Rh6Sn5B2 (P-62m): calculated and measured properties

Volume. Calculations give 16 Å³/atom with DFT-PBEsol, 16.62 Å³/atom with DFT-PBE, 16.21 Å³/atom with DFT (r2SCAN) and 16.74 Å³/atom with SevenNet-l3i5 (machine-learned potential). In the lab it is 15.92 Å³/atom (diffraction).

Lattice constant a. Calculations give 6.58 Å with DFT-PBEsol. Experiment gives 6.548 Å.

Lattice constant c. Calculations give 5.548 Å with DFT-PBEsol. In the lab it is 5.573 Å (diffraction).